Simulation summary

formula; symmetry; system; functional; remark; result; experimental value
YInNb2O8; P2; -; DFT (LDA); -; hole conductivity effective mass (directional harmonic mean) 1.788 m_0; -
monoclinic GaGeTe; C2/m; uniaxial [100] strain of +2.25%; r2SCAN+rVV10; without LO-TO splitting; ω_max(Γ) 294 1/cm; unstrained GaGeTe (alpha, trigonal layered, R-3m): highest zone-centre phonon 296 cm⁻¹ (300 K, Raman scattering)
tetragonal Cu4MnSe4; I-42m; at 4 GPa; N12; -; net magnetization 0.33 μB per atom; -
trigonal InFeVBr6; P312; -; SevenNet-l3i5 (machine-learned potential); not the ground state; "arithmetic mean of the Voigt and Reuss shear moduli 7.76 GPa; E_Hill 20.52 GPa; second-order elastic constant C11 41.62 GPa; second-order elastic constant C12 19.46 GPa; second-order elastic constant C13 10.69 GPa; second-order elastic constant C33 21.71 GPa"; -
trigonal HgZnSeTe; P3m1; -; PET-OMat-S (machine-learned potential); -; atomic volume 30.1 A^3/atom; -
monoclinic Ta2WCN2; Pm; -; PET-OMAD-S (machine-learned potential); -; atomic volume 11.2 A^3/atom; -
B1 TaC; -; under uniaxial strain of +4.5% in the [110] direction, other dimensions fixed; DFT (LDA); -; "N(E) within ~0.2 eV of EF 0.324 states/eV per atom; average band velocity magnitude at EF 9.152 10⁵ m/s; free-carrier plasma energy averaged over all directions 8.037 eV; directionally averaged resistivity–mean free path product 7.147 10⁻¹⁶ Ω m²; E_strain 39.20 meV atom⁻¹; uniaxial stress (tension positive) 24.92 GPa"; unstrained TaC (Fm-3m): plasma energy 7.9 eV (fit to optical phase data)
Ta5V; P4/mmm; +3% uniaxial strain along [110]; DFT (r2SCAN); -; atomic volume 17.4 A^3/atom; -
monoclinic In4TeSe2S; Cm; -4.5% (100) biaxial strain, out-of-plane dimension fixed; r2SCAN+D3(BJ); -; calculated direct gap Eg,dir 1.341 eV; -
monoclinic BaSr3Ag4In4; Pm; -; DFT (PBEsol); -; "N(E) within ~0.4 eV of EF 0.593 states/eV per atom; arithmetic mean of the Voigt and Reuss shear moduli 14.48 GPa; E_Hill 39.13 GPa; VRH Poisson's ratio 0.351; longitudinal wave speed cL in a polycrystal 3.096 km s⁻¹; transverse wave speed cT in a polycrystalline solid 1.483 km s⁻¹"; -
monoclinic Ba2In3Sn; Cm; with the lattice vectors of Sr2In3Sn; r2SCAN+SOC; -; N(E) within ~0.2 eV of EF 0.384 states/eV per atom; -
CoPbF6; R-3; -; DFT (PBEsol); -; lowest zone-center optical phonon frequency (negative if imaginary) 92.18 1/cm; -
chalcopyrite CuGaTe2; -; -; hybrid DFT (HSE06); -; calculated energy gap 1.33 eV; band gap 1.24 eV (chalcopyrite)
triclinic Hg3Sb2I2; P-1; -; DFT (LDA); -; N(E) within ~0.2 eV of EF 0.081 states/eV per atom; -
cubic TiVRhGa; F-43m; -; r2SCAN+D3(BJ); -; maximum spin magnetic moment on a single atom 2.405 μB; -
monoclinic PbGeSi4; Cm; -; PET-OMat-S (machine-learned potential); -; bulk modulus B 65 GPa; -